DFT results

Compound & Space group & System & Method & Remark & Volume per atom [Å^3/atom] & experiment \\
\hline
Ag4Si2Sr3 & C2/m, monoclinic & - & PET-MAD-S 1.6 (machine-learned potential) & - & 25.8 & - \\
CoS4Ti2 & C2/m, monoclinic & at 2 GPa & DFT (PBEsol) & - & 14.6 & - \\
Ge4La4PbSn & P4/m, tetragonal & - & DFT (PBEsol) & - & 25.8 & - \\
Ag2Cu4Pt & Imm2, orthorhombic & - & DFT (r2SCAN) & - & 13.8 & - \\
Bi4CdGa4Se & R3m, rhombohedral & - & DFT (r2SCAN) & - & 31.4 & - \\
AlMg5Pt6 & Immm, orthorhombic & - & DFT (r2SCAN) & - & 15.2 & - \\
CoIrRhV & Pmmm, orthorhombic & -0.8% biaxial strain in the (001) plane & PET-OMat-S (machine-learned potential) & - & 12.8 & - \\
Cs2PtF6 & P-3m1 & - & DFT (r2SCAN) & - & 18.6 & - \\
Co3NiPd2 & Imma, orthorhombic & - & EAM (force field) & doubtful: it relaxed to a cell whose proportions differ from the given one's by over 8% & 12.5 & - \\
M'-type GdO4Ta & - & - & HSE12s & - & 12.5 & volume 12.61 Å³/atom (diffraction) \\
PbRb2Te2 & Ibam, orthorhombic & +1.5% biaxial strain in the (001) plane & DFT (r2SCAN) & - & 48.1 & - \\
Al2C6Cl10N2S4 & P-1, triclinic & - & HSE06+D3 & - & 23.1 & volume 22.63 Å³/atom (293 K, diffraction) \\
L12 Rh3Ti & - & +2.4% biaxial strain in the (110) plane & DFT (r2SCAN) & - & 14.5 & unstrained Rh3Ti (Pm-3m): volume 13.96 Å³/atom (diffraction) \\
HfSe2 & R-3m, rhombohedral & - & rev-vdW-DF2 & - & 25.1 & - \\
rock-salt HgSe & Fm-3m & at 1.5 GPa & PET-OMat-S (machine-learned potential) & - & 23.9 & HgSe (F-43m) at ambient pressure: volume 28.07 Å³/atom (diffraction) \\
AuFeClBr3 & P1 & - & HSE06+D3 & - & 33.7 & - \\